Calculated properties

In experiments on Ge2SSe (alloy, Pnma), the smallest direct gap is 1.38 eV (polarised absorption and photoreflectance). When Ge2SSe (Pmn21, orthorhombic) is calculated with HSE06@PBE, the theoretical direct band gap is 1.599 eV. When AlB4N3P2 (R3m) is calculated with GW (G0W0 from HSE06), the theoretical direct band gap is 2.804 eV and the median of the energy distribution of optical transitions is 9.213 eV. When MgCd2Zn4Te7 (R3m, rhombohedral) is calculated with hybrid DFT (HSE06), the theoretical direct band gap is 1.779 eV. We ran r2SCAN+D4 on C14H4S12 (P21, monoclinic) (uniaxial strain ∥ [100]: -2.4%) and found that its theoretical direct band gap is 1.371 eV. When SrCaLa2Ag2Se6 (Pm, monoclinic) is calculated with hybrid DFT (HSE06), the theoretical direct band gap is 2.032 eV. We ran MS2 on Na2CaSiSe4 (I-42m, tetragonal) and found that its theoretical direct band gap is 2.987 eV. When PbB2SnO6 (R-3, rhombohedral) is calculated with DFT (PBEsol), the theoretical direct band gap is 3.832 eV. When MgHgSn2O6 (R3) is calculated with DFT (r2SCAN), the theoretical direct band gap is 1.719 eV. When KScSSe (R3m, rhombohedral) is calculated with hybrid DFT (HSE06), the theoretical direct band gap is 3.327 eV, the polycrystalline shear modulus in the Voigt-Reuss-Hill approximation is 30.83 GPa, the Hill-averaged Young's modulus is 76.21 GPa, the elastic stiffness coefficient c11 is 96.29 GPa, the elastic stiffness coefficient c12 is 26.86 GPa and the elastic stiffness coefficient c13 is 25.15 GPa. We ran GFN1-xTB (tight binding) on W4Se5S3 (Cm, monoclinic) (uniaxial strain ∥ [010]: -0.75%) and found that its theoretical direct band gap is 1.868 eV. We ran DFT (PBEsol) on In2Al3PAs4 (Imm2, orthorhombic) and found that its theoretical direct band gap is 0.999 eV. When RbAlP (C2/m, monoclinic) (uniaxial strain ∥ [010]: +0.8%) is calculated with DD-r2SCANH, the theoretical direct band gap is 1.834 eV. Experimentally, KAgCdS2 (alloy, P-3m1) has a band gap of 1.92 eV (diffuse reflectance). We ran DFT-LDA on KAgCdS2 (P2/c, monoclinic) and found that its theoretical direct band gap is 2.156 eV. When K4ThSe4 (C2/m, monoclinic) is calculated with DFT (r2SCAN), the theoretical direct band gap is 2.287 eV. When C2H18CdN2O12S2 (P-1, triclinic) ((001) plane strained biaxially by +1.6%) is calculated with HSE06+D3, the theoretical direct band gap is 6.700 eV. Experiment gives unstrained InGaS3 (P61) a band gap of 2.73 eV (imaging spectroscopic ellipsometry). When InGaS3 (P61) (-4.5% uniaxial strain along [0001]) is calculated with HSE12s, the theoretical direct band gap is 3.397 eV. When YSc2In2N5 (R3m) (+0.5% uniaxial strain along [0001]) is calculated with DFT-LDA, the theoretical direct band gap is 0.972 eV. We ran DFT (r2SCAN) on Sn3Pb3STe5 (Cm, monoclinic) and found that its theoretical direct band gap is 0.486 eV. We ran DD-RSH-CAM on O2IF (Cc, monoclinic) and found that its theoretical direct band gap is 5.915 eV. We ran hybrid DFT (HSE06) on a sheet of GeO and found that its theoretical direct band gap is 3.367 eV. We ran SG4 on C20H10N4O2 (P-1, triclinic) (at p = 1 GPa) and found that its theoretical direct band gap is 1.142 eV. When Na2LiSbS4 (I-4, tetragonal) (same cell size and shape as Na2LiSbSe4) is calculated with DFT (PBEsol), the theoretical direct band gap is 2.070 eV. We ran DFT (PBEsol) on Zr3Pd4As4 (I-42m) and found that its theoretical direct band gap is 0.877 eV. Experimentally, unstrained BaO (NaCl type, Fm-3m) has a smallest direct gap of 3.98 eV (single crystal, 2 K, direct gap at X point). When NiAs-type BaO (P63/mmc) (-2.4% biaxial strain in the (11-20) plane, other dimensions held) is calculated with hybrid DFT (HSE06), the theoretical direct band gap is 3.817 eV, the median of the energy distribution of optical transitions is 9.825 eV, the E(ε) − E(0) is 14.48 meV atom⁻¹ and the average in-plane stress (tensile positive) is -4.697 GPa. When Li2CsICl2 (I-42m, tetragonal) is calculated with DD-PBE0, the theoretical direct band gap is 7.155 eV. When Pb4SnSe4Te (alloy, Fm-3m) is measured, the band gap is 0.14 eV (300 K, handbook value). We ran hybrid DFT (HSE06) on Pb4SnSe4Te (R3m, rhombohedral) and found that its theoretical direct band gap is 0.508 eV. We ran LC-ωPBE on KNaSr2Cl6 (R3) and found that its theoretical direct band gap is 12.03 eV. In the lab, Li2CdGeS4 (Pmn21) shows a band gap of 3.1 eV. When Li2CdGeS4 (I-42m) is calculated with DFT (PBEsol), the theoretical direct band gap is 2.199 eV. When In3Al4P4As3 (R3m) is calculated with hybrid DFT (HSE06), the theoretical direct band gap is 1.596 eV. We ran TASK on Sr4PbSe5 (I4/mmm) (on the lattice of Sr4PbS5) and found that its theoretical direct band gap is 2.102 eV. We ran hybrid DFT (HSE06) on Ba2Sr4N3H3 (C2/m, monoclinic) and found that its theoretical direct band gap is 2.610 eV. When Pb3Zn3Se5Te (P3m1) is calculated with hybrid DFT (HSE06), the theoretical direct band gap is 1.690 eV.